DFT results

Formula, Space group, System, Method, Remark, Result, lab value
rock-salt silver monochloride, -, -0.5% biaxial strain in the (001) plane, PET-MAD-S 1.6 (machine-learned potential), -, strain energy E_s 0.212 meV atom⁻¹; mean in-plane stress σ_∥ (positive = tensile) -0.326 GPa, -
Pb₃Ti₂O₇, #139, -, LAK, doubtful: it includes the strain energy of another functional's geometry, heat of formation -2.40 eV/atom, -
InGaAsSb, #25, -, MACE-MPA-0 (machine-learned potential), without LO-TO splitting, highest phonon wavenumber at q = 0 (without LO–TO splitting) 212 cm^-1, -
CdCu₄O₅, #8, -, GGA-PBE, doubtful: it includes the strain energy of another functional's geometry, heat of formation -0.49 eV/atom, -
CdS (cadmium monosulfide), #216, on the lattice of CdSe, PET-OMAD-S (machine-learned potential), -, incompressibility 33 GPa, unstrained CdS (P63mc): bulk modulus = 62 GPa
GeZr₂O₆, #5, -, GGA-PBE, without LO-TO splitting, highest phonon wavenumber at q = 0 (without LO–TO splitting) 913 cm^-1, -
Al₄Ta₃C₆, #166, on the lattice of Al4Hf3C6, GGA-PBEsol, -, "average distance from each atom to its closest neighbor 2.094 Å; ⟨d_NN⟩ (Ta site, 6-fold coordination) 2.299 Å", -
PbSbO₃, #221, -, GGA-PBE, -, density of states within about 0.2 eV of the Fermi energy 0.146 states/eV per atom, -
Co2Ni2SiGe3, Pm, "+1.6% biaxial strain in the (001) plane, other dimensions held", GGA-PBEsol, -, density of states within about 0.2 eV of the Fermi energy 0.391 states/eV per atom; mean in-plane stress σ_∥ (positive = tensile) 6.181 GPa, -
SnGeSe2, Cmc21, -, LDA, doubtful: the gap is so narrow that the bands may be crossed or inverted, calculated E_g^dir 0.248 eV, -
In₃BP₄, #6, -, PET-OMat-S (machine-learned potential), without LO-TO splitting, highest phonon wavenumber at q = 0 (without LO–TO splitting) 652 cm^-1, -
monoclinic GaAlO₃, #12, +4.5% shear strain between [001] and [010], GGA-PBEsol, -, electron effective mass 0.32 mₑ, -
WMo₂SnSe₈, #187, -, PBE+D3(BJ), -, "density ρ 7.462 g cm⁻³; average distance from each atom to its closest neighbor 2.593 Å; unit cell dimension a 3.341 Å; unit cell dimension c 25.92 Å; ⟨d_NN⟩ (Sn site, 6-fold coordination) 2.749 Å", -
K₅AgSe₃, #189, +0.75% biaxial strain in the (0001) plane, GGA-PBEsol, -, calculated E_g 1.03 eV, -
Co₂Ni, #164, -, r²SCAN, -, density of states within about 0.2 eV of the Fermi energy 0.875 states/eV per atom; average electron speed at the Fermi level 3.556 10⁵ m/s; DOS spin polarization near E_F -70.02 %; maximum atom-resolved spin moment 1.851 Bohr magnetons, -
Hf₂ZrS₆, #148, +2.25% biaxial strain in the (0001) plane, PBE+D3(BJ), -, electron effective mass 0.71 mₑ, -
LuTiO₃Cl, #12, +1.6% biaxial strain in the (010) plane, GGA-PBE, -, d_max from Lu to its first coordination shell 2.449 Å; ε_⊥ (normal to the (010) plane) -1.080 %, -
Zr₃Mn₃Ge₂Si, #189, -, GGA-PBE, -, heat of formation -0.63 eV/atom, -
Ti₂NbCo₉, #65, +2.4% uniaxial strain along [100], PET-MAD-S 1.6 (machine-learned potential), -, average volume per atom 11.4 Å³ per atom, -
TaNbIr2, P4/mmm, -0.8% biaxial strain in the (001) plane, MACE-MPA-0 (machine-learned potential), without LO-TO splitting, highest phonon wavenumber at q = 0 (without LO–TO splitting) 197 cm^-1, -
NaLiCr₃O₇, #6, -, PBE+U, -, heat of formation -2.00 eV/atom, -
Zn2InAlO5, P63/mmc, -, r²SCAN, -, average volume per atom 11.3 Å³ per atom, -
Al3As2Sb, Pm, -, MACE-MPA-0+D3(BJ) (machine-learned potential), -, average volume per atom 24.5 Å³ per atom, -
wurtzite cadmium(II) telluride, #186, -1% uniaxial strain along [1-100], SevenNet-0 (machine-learned potential), -, average volume per atom 36.3 Å³ per atom, unstrained CdTe (F-43m): volume = 34.01 Å³/atom (diffraction)